At the LDA level, the silver gold gallium fluoride Ag$_2$AuGaF$_6$ in C2/m (remark: doubtful) shows a hole conductivity effective mass (directional harmonic mean) of 1.721 mₑ.
At the LAK level, AgInSeTe in R3m (+2.4% isotropic strain within the (0001) plane) shows an electronic DOS in a window of about ±0.2 eV centered on the Fermi energy of 0.242 states/eV per atom.
At the PET-MAD-S 1.6 (machine-learned potential) level, L12 TiAl3 in Pm-3m (-3% uniaxial strain along [110]) (remark: without LO-TO splitting) shows a highest-frequency Γ mode without LO–TO splitting of 392 1/cm.
According to PBEsol, Zr$_2$Ru$_3$NiSi$_2$Ge in Amm2 has an average volume per atom of 15 Å³ per atom.
According to PBEsol, ordered Ge$_{0.125}$Si$_{0.875}$ in R-3m has an average volume per atom of 22 Å³ per atom.
At the rVV10 level, C$_{10}$H$_4$Br$_2$N$_4$S$_4$ in P2$_1$/c shows a softest optical mode frequency at q = 0 (negative if unstable) of 30.05 1/cm.
At the r²SCAN level, MgAu5 in P-62m shows a formation energy of -0.3 eV/atom.
At the SevenNet-0 (machine-learned potential) level, Ag2InCl5 in Cmcm shows an average volume per atom of 29 Å³ per atom.
According to GW (G0W0 from PBEsol), the strontium scandium titanium oxide SrSc$_2$TiO$_6$ in P4/mmm has a theoretical electronic band gap of 0.9 eV.
According to PBEsol, alpha-Mg2V2O7 in P21/c (-3% uniaxial strain along [010]) has a theoretical E$_g$ (direct) of 3.212 eV.
According to PBEsol, the magnesium zirconium arsenide MgZr$_3$As in Pm-3m (remark: without LO-TO splitting) has a highest-frequency Γ mode without LO–TO splitting of 393 1/cm.
According to PET-OMat-S (machine-learned potential), intermetallic NbW$_2$Mo$_4$ in I4mm has an average volume per atom of 16 Å³ per atom.
At the LDA level, the barium lead telluride BaPb$_2$Te$_3$ in P-3m1 (+1% (0001) biaxial strain, out-of-plane dimension fixed) shows a m$_e$* of 0.17 mₑ.
Experiment gives PuSb (Fm-3m) a saturation moment per atom of 0.34 μB (single crystal, 5 K, SQUID magnetization). According to WC, the plutonium antimonide PuSb in P4/mmm has a magnetization M of 2.9 Bohr magnetons per atom.
According to r2SCAN-L, the barium osmium fluoride BaOsF$_6$ in R-3 (remark: doubtful: it includes the strain energy of another functional's geometry) has a formation energy of -2.7 eV/atom.
At the rMS-RPBEl level, Cd$_2$SnPbP$_3$Bi in P1 (remark: doubtful: it includes the strain energy of another functional's geometry) shows a formation energy of 0.1 eV/atom.